First-principles data

compound & symmetry & system & method & remark & result & experiment \\
\hline
CrB-type MnB (130) & - & - & r2SCAN meta-GGA & - & surface energy 3.0 J/m² & - \\
ThPd3 (0001) & R-3m, No. 166 & - & RPA, on RPBE's structures & - & adsorption energy of CO in the RPA -0.53 eV & - \\
Zn4Be2As3N9 & P2_1, No. 4 & - & HSE06 hybrid DFT & - & net moment 0.0 μB per atom & - \\
ε-Cu3Sn & Pmmn & - & r2SCAN meta-GGA & - & shear modulus 46 GPa; Young's modulus 122 GPa & shear modulus = 41.69 GPa (293 K, from Young's modulus and Poisson's ratio measured in compression), Young's modulus = 123.2 GPa (ultrasonic pulse-echo) \\
Sc17RuTaMo2O36 & P1 & (001) surface & r2SCAN meta-GGA & - & surface energy 0.8 J/m² & - \\
GaAl5O9 & P3c1 & - & r2SCAN meta-GGA & - & density 4.44 g/cm³; energy above competing phases 8 meV/atom; cohesive energy 6.19 eV/atom & - \\
Sr2MgTeO6 & R-3 & start: r²SCAN & GW (G₀W₀@r²SCAN) & - & computed band gap 5.6 eV & - \\
InSb3O6(PO4)2 & P1 & - & a fit to the RPA's screening (on r²SCAN's bands) & - & inverse range of the screening 1.42 Å⁻¹ & - \\
SrCu2GeSe2S2 & P3121 & - & r2SCAN meta-GGA & - & shear modulus 29 GPa; Young's modulus 74 GPa & - \\
Zr2Rh2N (0001) & P-3m1, No. 164 & - & r2SCAN meta-GGA & - & surface energy 1.3 J/m² & - \\
NiIr2Sn6 & Immm, No. 71 & slab: large & r2SCAN meta-GGA & −1.42 eV on another face & adsorption energy of H less that of O by r2SCAN -1.21 eV & - \\
Y2TaO4(PO4) & I-4m2, No. 119 & - & r2SCAN meta-GGA & - & electronic permittivity by r2SCAN 3.38 & - \\
KNaBaCu4O8 & P21/m & - & r²SCAN+U & - & elongation of the equilibrium shape 2.28; flatness of the equilibrium shape 1.54; share of the equilibrium shape on its main form of face 27 %; mean surface energy of the equilibrium shape 0.47 J/m²; formation energy of a 5 nm particle -1.190 eV per atom; sphericity of the equilibrium shape 0.78 & - \\
Sc3TaO7 & Cmcm, No. 63 & - & r2SCAN meta-GGA & - & net moment 0.0 μB per atom & - \\
Ba26ScPO26 & Fm-3m, No. 225 & - & a learned potential, on a structure that the potential relaxed and DFT didn't & - & volume by a learned potential, on a structure that it relaxed and DFT didn't 20.72 Å³ per atom; formation energy by a learned potential, on a structure that it relaxed and DFT didn't -2.798 eV per atom; energy above rivals by a learned potential, on a structure that it relaxed and DFT didn't 55 meV per atom & - \\
TiTe2 & P-3c1, No. 165 & - & r²SCAN+rVV10 & - & density 5.79 g/cm³; energy above competing phases 24 meV/atom; cohesive energy 4.12 eV/atom; states at Fermi level 0.46 per eV per atom & TiTe2 (P-3m1): density = 6.28 g/cm³, cohesive energy = 3.84 eV per atom (heats of formation) \\